At the CHGNet 0.3.0 (machine-learned potential) level, Mn4Sc2SiGeC2 (Amm2) (remark: doubtful: it relaxed to a cell whose proportions differ from the given one's by over 8%) shows a volume per atom of 12.8 Å3/atom.
At the PET-OMat-S (machine-learned potential) level, Ga7As6Sb (R3m) shows a volume per atom of 24.7 Å3/atom.
According to DFT (PBEsol), AlRhRuTi (F-43m) has a volume per atom of 13.6 Å3/atom.
According to DFT (PBEsol), ZnSnGePAs (P1) has a volume per atom of 21.5 Å3/atom.
At the HSE06 hybrid DFT level, BiNbO4 (P2/c) shows a volume per atom of 13.1 Å3/atom. When BiNbO4 (P-1) is measured, the volume is 13.55 Å³/atom (diffraction).
At the optPBE-vdW level, PtSn2S3Se3 (P3m1) (P = 1.5 GPa) shows a volume per atom of 23.0 Å3/atom.
At the HSE06+D3 level, InBrI2 (P-1) (P = 4 GPa) shows a volume per atom of 32.4 Å3/atom.
According to r2SCAN meta-GGA, ScWMo4 (C2/m) has a volume per atom of 16.3 Å3/atom.
At the DFT (PBEsol) level, fergusonite-type europium orthotantalate shows a volume per atom of 12.6 Å3/atom.
According to HSE06 hybrid DFT, TiBa2GeO6 (P4/mmm) has a volume per atom of 12.2 Å3/atom.
At the r2SCAN meta-GGA level, Al4Cu2Rh (Cmmm) ((001) biaxial strain, ε = -1%) shows a volume per atom of 14.1 Å3/atom.
At the DFT (PBEsol) level, higher manganese silicide Mn4Si7 shows a volume per atom of 11.6 Å3/atom. As measured, Mn4Si7 (P-4c2) has a volume of 12.16 Å³/atom (diffraction).
At the MACE-MPA-0 (machine-learned potential) level, K3Au2Br5 (I4/mmm) shows a volume per atom of 31.5 Å3/atom.
At the SG4 level, Al6CuSb2 (P-62m) shows a volume per atom of 18.9 Å3/atom.
At the DFT-LDA level, Pd3Y2Zn (P4/mmm) ((001) biaxial strain, ε = -1%) shows a volume per atom of 17.7 Å3/atom.
According to SevenNet-l3i5+D3(BJ) (machine-learned potential), ZnCu2GeS2Te2 (C2) ((001) biaxial strain, ε = +1.2%) has a volume per atom of 22.5 Å3/atom.
According to r2SCAN meta-GGA, Al5TaTi4 (P4/mmm) ((001) biaxial strain, ε = +0.8%) has a volume per atom of 16.3 Å3/atom.
At the r2SCAN meta-GGA level, Yb2CN2Cl2 (C2/m) shows a volume per atom of 17.2 Å3/atom.
According to vdW-DF-cx, ZrLi3NaSe2S2 (Cmm2) has a volume per atom of 26.6 Å3/atom.
At the DFT (PBEsol) level, Mn8CoNi3Al4 (P-43m) (+0.8% uniaxial strain along [110]) (remark: doubtful) shows a volume per atom of 11.5 Å3/atom.
According to BEEF-vdW, ScNi3Si2 (P6/mmm) has a volume per atom of 13.3 Å3/atom.
According to r2SCAN meta-GGA, Pb3SeTe2 (P-3m1) has a volume per atom of 33.0 Å3/atom.
At the rVV10 level, C8H12 (C2/c) (P = 6 GPa) shows a volume per atom of 6.4 Å3/atom. When C8H12 (C2/c) at ambient pressure is measured, the volume is 7.89 Å³/atom (133 K, diffraction).
At the HSE06+D3 level, C6Br4O6Ru2 (C2/m) shows a volume per atom of 20.3 Å3/atom.
At the r2SCAN meta-GGA level, Mn2YbGe2 (I4/mmm) ((001) biaxial strain, ε = -0.8%) (remark: not the ground state) shows a volume per atom of 18.5 Å3/atom. Measurements on unstrained Mn2YbGe2 (I4/mmm) find a volume of 17.89 Å³/atom (diffraction).
According to r2SCAN meta-GGA, Au2Ag4Pd3Mn2 (C2/m) (NM calculation) has a volume per atom of 15.4 Å3/atom.
According to SevenNet-0 (machine-learned potential), ReRb2CsO4 (I-42m) has a volume per atom of 22.7 Å3/atom.
According to DFT-LDA, N (nitrogen) (Pa-3) has a volume per atom of 17.6 Å3/atom.
At the HSE06 hybrid DFT level, W4Nb3ReSn4 (Amm2) shows a volume per atom of 19.2 Å3/atom.
At the rev-vdW-DF2 level, CTe2 (carbon ditelluride) (P42/mnm) (P = 1.5 GPa) shows a volume per atom of 30.5 Å3/atom.
At the SevenNet-0 (machine-learned potential) level, HfAl2Ga6 (P6/mmm) shows a volume per atom of 17.8 Å3/atom.
According to r2SCAN meta-GGA, Na6Si2O7 (sodium pyrosilicate) (P2/c) ((001) biaxial strain, ε = +1%) has a volume per atom of 12.9 Å3/atom.